monoclinic V2FeCsO7 (P2/c) | PBE+U | volume per atom: 14 Å³ per atom
tetragonal Th2AsN2 (I4/mmm), at 2 GPa | GGA-PBEsol | volume per atom: 20 Å³ per atom
cubic V3PbO4F6 (Fm-3m) | PBE+U | volume per atom: 10 Å³ per atom
rhombohedral Cd2SeTe (R-3m) | GGA-PBE | volume per atom: 26 Å³ per atom
trigonal AlGa2PSb2 (P3m1) | GGA-PBE | volume per atom: 27 Å³ per atom
LuSc3O6 (R3) | GGA-PBE | volume per atom: 12 Å³ per atom
cubic Ag2O (Pn-3m) | PET-MAD-S 1.6 (machine-learned potential) | volume per atom: 18 Å³ per atom [lab value: volume = 17.50 Å³/atom (diffraction)]
Nb4C3Si (P63/mmc) | GGA-PBEsol | volume per atom: 12 Å³ per atom
trigonal ZrHfBr3Cl3 (P31m), at 0.5 GPa | PBE+D3(BJ) | volume per atom: 28 Å³ per atom
monoclinic AlIn2Cu3O6 (C2/m), at 6 GPa | AM05 | volume per atom: 12 Å³ per atom
cubic Co7Zr4Ge6 (Im-3m), -0.8% equibiaxial strain in (001) | PET-OMat-S (machine-learned potential) | volume per atom: 14 Å³ per atom
hexagonal MoWS2Se2 (P-6m2), +1.5% equibiaxial strain in (0001) | GFN1-xTB (tight binding) (remark: doubtful: it relaxed to a cell whose proportions differ from the given one's by over 8%) | volume per atom: 19 Å³ per atom
orthorhombic NbTiZrN3 (Imm2), +1.6% equibiaxial strain in (001) | GGA-PBE | volume per atom: 11 Å³ per atom
monoclinic MnMg2Se3 (C2/m) | PET-OMat-S (machine-learned potential) | volume per atom: 21 Å³ per atom
tetragonal FeMn (P4/mmm), +2.4% strain applied along the [001] axis | GGA-PBE (remark: doubtful) | volume per atom: 11 Å³ per atom
trigonal SnMgAu2Y2 (P3m1) | revPBE | volume per atom: 24 Å³ per atom